According to DD-r²SCANH with spin-orbit coupling, ZnLa2O4 (space group Pnma) has a theoretical energy band gap of 5.38 eV. At the r²SCAN+rVV10 level, Ta2Sr4O9 (space group P-3c1) shows a G of 43 GPa and a Young's modulus of 115 GPa. According to DFT-HSE06, ordered PbZr0.25Ti0.75O3 (space group I4mm) (temperature: 300) has a four-phonon scattering fraction for heat-carrying phonons at 300 K (BTE, HSE06) of 22.0 % and a phonon mean free path at 50% cumulative lattice thermal conductivity at 300 K (BTE, HSE06) of 13.3 nm. According to DFT-r2SCAN, an Ag5Pd(131) slab (space group Cmmm) has an E_surf of 1.01 J/m2. At the DFT-r2SCAN level, KNaGdNbO5 (space group P4/nmm) shows a volume of 14.6 A^3/atom. At the DFT-r2SCAN level, CuAl2-type NiTa2 shows a G of 99 GPa and a Young's modulus of 261 GPa. According to Boltzmann equation in r²SCAN+rVV10, GaBiSe3 (space group P2_1/m) has a fractional contribution of intermode tunnelling to κph at T = 300 K from the phonon Boltzmann equation in r2SCAN of 4.34 %, a ratio of κL in the most conductive direction to that in the least conductive at 300 K (Boltzmann transport, r²SCAN) of 7.58, a minimum principal component of κph(300 K) from the BTE at the r²SCAN level of 0.55 W/m·K, a r2SCAN BTE mode-averaged phonon linewidth normalized by frequency at 300 K of 2.51 % and a mean κ_lat at T = 300 K obtained by solving the phonon Boltzmann equation with r2SCAN force constants of 1.97 W/m·K. According to r²SCAN+rVV10, CeMg2Si2-type Pd2BaAs2 has a magnetic moment per atom of 0.00 μB/atom. At the DFT-PBEsol level, Ni6Si2B (space group P-62m) shows a volume of 10.0 A^3/atom. Measurements on Ni6Si2B (P-62m) find a volume of 10.38 Å³/atom (diffraction). According to r²SCANh, double perovskite WCa3O6 has an E_f of -3.05 eV atom⁻¹. In the lab, it shows a formation enthalpy of -2933 kJ/mol (298 K). At the DFT-r2SCAN level, CoMg2H5 (space group P4/nmm) shows a mass per unit volume of 2.93 g/cc, an energy above the convex hull of competing phases of -59 meV/atom and an atomization energy per atom of 2.78 eV atom⁻¹. Experimentally, CoMg2H5 (P4/nmm) has a density of 2.82 g/cm³. At the DFT-r2SCAN level, Cu2FeGeSe4 (space group Pmn21) shows an absorption length at 30.4 nm (TDDFT) of 55.4 nm, an absorption length at 58.4 nm (TDDFT) of 19.7 nm, a TDDFT reflectance at 30.4 nm of 0.21 % and a TDDFT reflectance at 58.4 nm of 5.9 %.